Calculated properties

Q: What does r2SCAN meta-GGA give for AgCoS2 (R-3m)?
A: The mean atomic volume is 17.2 Å³ per atom.

Q: What does r2SCAN meta-GGA give for Pt2CuSn (P4/mmm)?
A: The mean atomic volume is 15.6 Å³ per atom.

Task: estimate the r2SCAN meta-GGA result for Sc4Hf12N15F (Im-3m) (spin-unpolarized).
Answer: mean atomic volume 11.6 Å³ per atom

Task: estimate the r2SCAN+rVV10 result for Rb2Li2ZrSe4 (C222).
Answer: mean atomic volume 29.3 Å³ per atom

Task: estimate the r2SCAN meta-GGA result for CuBe2GaS4 (I-4).
Answer: mean atomic volume 16.3 Å³ per atom

Task: estimate the r2SCAN meta-GGA result for Y2Ti3O9 (Pnma).
Answer: mean atomic volume 11.7 Å³ per atom

Task: estimate the r2SCAN meta-GGA result for HgNb15N16 (Fmm2).
Answer: mean atomic volume 10.8 Å³ per atom

Task: estimate the r2SCANh result for PbHg7Zn8S16 (P1).
Answer: mean atomic volume 22.9 Å³ per atom

Q: What does r2SCAN meta-GGA give for TbFe4B (P6/mmm)?
A: The mean atomic volume is 13.1 Å³ per atom.

Q: What does r2SCAN+rVV10 give for Ir2VTe2 (Pnma)?
A: The mean atomic volume is 20.5 Å³ per atom.

Q: What does r2SCAN+rVV10 give for YCu2ScTe4 (P3m1)?
A: The mean atomic volume is 26.7 Å³ per atom.

Q: What does r2SCAN+rVV10 give for NdCrB4 (Pbam) (spin-unpolarized)?
A: The mean atomic volume is 10.3 Å³ per atom.

Q: What does r2SCAN+rVV10 give for AgCdAlTe3 (I-42d)?
A: The mean atomic volume is 31.6 Å³ per atom.

Task: estimate the r2SCAN+rVV10 result for Y2Se2S (Immm).
Answer: mean atomic volume 27.4 Å³ per atom

Q: What does r2SCAN meta-GGA give for AgTaN2 (I-42d)?
A: The mean atomic volume is 14.9 Å³ per atom.

Task: estimate the HSE06 hybrid DFT result for RbGaO2 (Pbca).
Answer: mean atomic volume 16.4 Å³ per atom

Task: estimate the HSE06 hybrid DFT result for AlTi2O5 (Cmcm).
Answer: mean atomic volume 10.9 Å³ per atom

Task: estimate the r2SCAN meta-GGA result for MnFe6Ge (Fm-3m).
Answer: mean atomic volume 12.0 Å³ per atom

Task: estimate the r2SCAN meta-GGA result for Ca6MnO8 (Fm-3m).
Answer: mean atomic volume 13.7 Å³ per atom

Q: What does r2SCAN+rVV10 give for rock-salt KF?
A: The mean atomic volume is 18.4 Å³ per atom.
As measured, it has a volume of 19.11 Å³/atom (diffraction).

Task: estimate the r2SCAN meta-GGA result for Mg2InTaO6 (R3).
Answer: mean atomic volume 11.3 Å³ per atom

Task: estimate the r2SCAN meta-GGA result for Ti8FeCu3 (P4/mmm).
Answer: mean atomic volume 14.9 Å³ per atom

Task: estimate the r2SCAN meta-GGA result for BaGe3O4 (P-62c).
Answer: mean atomic volume 17.0 Å³ per atom

Task: estimate the r2SCAN meta-GGA result for NaSmF4 (P1).
Answer: mean atomic volume 12.7 Å³ per atom